Calculated properties

HgPtNbLi (F-43m, no. 216) by LC-ωPBE -> lowest optical phonon at the zone centre (negative if imaginary) 160.2 cm⁻¹
ordered In2S2Te0.5Se0.5 (Imm2, no. 44), sheared by +1.5% between the [010] and [001] axes by LDA -> energy relative to the unstrained cell 0.286 meV/atom, shear stress 0.208 GPa
CuIrSnS4 (Imma) by r2SCAN (remark: without LO-TO splitting) -> highest zone-center phonon frequency 388 cm-1
Pt2Co3Fe (P2/m, no. 10) by BLYP+SOC -> net magnetic moment 1.4 μB/atom
PtSnS3Se (Cm, no. 8) by DD-PBE0 -> theoretical band gap 1.1 eV
ordered Cs0.5K0.5InCl3 (R3, no. 146) by r2SCAN -> hole mass (harmonic mean over directions) 1.159 m_e, highest zone-centre vibration of the computed cell 261.1 cm⁻¹
Pd2Pt (P-3m1, no. 164), +3% biaxial (0001) strain at constant perpendicular cell length by HSE12s -> theoretical band gap 0.0 eV
ordered Ga0.25Al0.75N (P3m1, no. 156), uniaxial strain ∥ [0001]: -0.75% by DSH -> theoretical smallest direct gap 5.457 eV; vs measured: Ga0.25Al0.75N (alloy, wurtzite, P63mc): band gap 5.25 eV (film, 300 K, deep-UV photoluminescence)
Ni2YB2C (I4/mmm, no. 139), biaxial ε_∥ = -2.4%, (100) plane by TASK -> density of states within about 0.2 eV of the Fermi level 0.401 states/eV per atom
V4W2C5Si (P3m1, no. 156) by PBEsol -> lowest optical phonon at the zone centre (negative if imaginary) 63.94 cm⁻¹, resistivity from phonons at 300 K (in the basal plane) 53.11 μΩ cm, resistivity from phonons at 300 K (along c) 1347 μΩ cm, electron-phonon coupling constant λ 0.522, electrons' mean free path at 300 K 2.594 nm
Al2Sn2Se3S (Fmm2), -3% uniaxial strain along [010] by r2SCAN (remark: without LO-TO splitting) -> highest zone-center phonon frequency 448 cm-1
CaBa2Se3 (P-3m1, no. 164) by PET-OMAD-S (machine-learned potential) (remark: without LO-TO splitting) -> highest zone-center phonon frequency 211 cm-1
MgHg3RhNi (C2/m) by r2SCAN -> bulk modulus 93 GPa
Mg2Pb4Se5Te (P3m1) by r2SCAN -> formation energy -0.7 eV/atom
stannite Cu2ZnGeSe4 (I-42m), -1% biaxial strain in the (001) plane by r2SCAN (remark: without LO-TO splitting) -> highest zone-center phonon frequency 268 cm-1
Pb2KCsO3 (C2, no. 5) by HSE06 -> volume 25 Å³/atom
CdAg2SiSe4 (I-42m, no. 121) by B3LYP+SOC -> theoretical smallest direct gap 1.476 eV, shear modulus (Hill average) 16.93 GPa, Young's modulus (Hill average) 45.11 GPa, elastic constant C11 60.17 GPa, elastic constant C12 38.17 GPa, elastic constant C13 36.64 GPa
ordered CoPSe0.25S0.75 (R3, no. 146) by PBEsol -> formation energy -0.7 eV/atom
ScAt3 (Cmcm) by r2SCAN+D3(BJ) -> mean electron effective mass 0.77 m_e
GaK3CsI5 (P1, no. 1) by PBEsol -> mean distance from Cs to its 6 nearest neighbours 3.673 Å
zircon-type LuPO4 (I41/amd, no. 141), at a pressure of 4 GPa by BEEF-vdW -> volume 12 Å³/atom; vs measured: LuPO4 (I41/amd) at ambient pressure: volume 11.45 Å³/atom (diffraction)
ordered Cd0.2Mg0.8S0.8Se0.2 (I-4m2, no. 119), -4.5% biaxial (110) strain at constant perpendicular cell length by PBEsol -> lowest optical phonon at the zone centre (negative if imaginary) 41.53 cm⁻¹, mean electronic relative permittivity 4.666, long-wavelength refractive index (mean over directions) 2.160
AlInPBi (Pmm2, no. 25) by r2SCAN -> lowest optical phonon at the zone centre (negative if imaginary) 56.23 cm⁻¹
InTaZr2 (P4/mmm, no. 123) by LDA -> volume 20 Å³/atom